First-principles data

HISS predicts that Pt3Pd2Zn4(0001) surface [P-3m1] (8.0 Å film) has a calculated electronic band gap of 0.0 eV.
AM05 gives CdZn3Te4 [Cm] a calculated electronic band gap of 1.0 eV.
PBEsol+D3(BJ) predicts that CdN6 [C2] has a calculated electronic band gap of 2.1 eV.
HSE06 predicts that Y3AuAl3Si2(10-10) surface [P-62m] (17.9 Å film) has a calculated electronic band gap of 0.0 eV.
HSE06 gives ScIn3Si4O14 [R-3m] a calculated electronic band gap of 4.2 eV.
PBEsol gives Rb3LiAg2Bi2 [Pm] a calculated electronic band gap of 0.6 eV.
HSE06 predicts that the (010) surface of CuBSe2 [Pna21] (11.0 Å film) has a calculated electronic band gap of 2.6 eV.
PBEsol gives Y2PTe [R-3m] a calculated electronic band gap of 0.0 eV.
HSE06+D3(BJ) predicts that HfTa2SnSe8 [P2/m] has a calculated electronic band gap of 0.0 eV.
HSE06 predicts that Mg4Au3Ga(110) surface [P4/mmm] (6.9 Å film) has a calculated electronic band gap of 0.0 eV.
HISS gives a film, in (110) orientation, of ordered Rb0.2K0.8F (about 11 Å thick ({321} on the underlying cubic axes), with Na for the outermost K) a calculated electronic band gap of 7.1 eV.
r²SCAN gives Y2InN(001) surface [Cmcm] (4.8 Å film) a calculated electronic band gap of 0.0 eV.
PBEsol gives the (110) surface of Hf4Zr3Ti [Pmn21] (10.6 Å film) a calculated electronic band gap of 0.0 eV.
PBEsol gives Ba4AsBr5 [Immm] a calculated electronic band gap of 1.4 eV.
r²SCAN gives TaNiCu(11-20) surface [P-6m2] (10.3 Å film) a calculated electronic band gap of 0.0 eV.
r²SCAN gives chalcopyrite Ga0.5Al0.5As a calculated electronic band gap of 1.8 eV.
r2SCAN+D3(BJ)-ATM gives a free-standing 2D crystal of ordered SnS1.6Se0.4 [C2/m] (1 layer) a calculated electronic band gap of 1.3 eV. In the lab, bulk SnS1.6Se0.4 (alloy, P-3m1) shows an optical gap of 1.9 eV (300 K, piezoreflectance).
PBEsol gives the (100) surface of Fe2Pd3Ni [C2/m] (3.9 Å film) a calculated electronic band gap of 0.0 eV.
PBEsol predicts that CaLa2Te3(10-10) surface [P-3m1] (3.9 Å film) has a calculated electronic band gap of 0.0 eV.
HSE06 gives CaMgP(100) surface [I4/mmm] (10.2 Å film) a calculated electronic band gap of 0.0 eV.
HSE06 gives PbGe3SSe3 [Cm] a calculated electronic band gap of 0.5 eV.
PBEsol predicts that the (11-20) surface of SrMgAg2Ga2 [P-3m1] (9.0 Å film) has a calculated electronic band gap of 0.0 eV.
HSE12 predicts that a free-standing 2D crystal of Zr2Sn2S7Se [Pm] (1 layer) has a calculated electronic band gap of 1.4 eV.
PBEsol gives a film, in (010) orientation, of CaNiAl (about 8 Å thick (on the ordered crystal's own axes)) a calculated electronic band gap of 0.0 eV.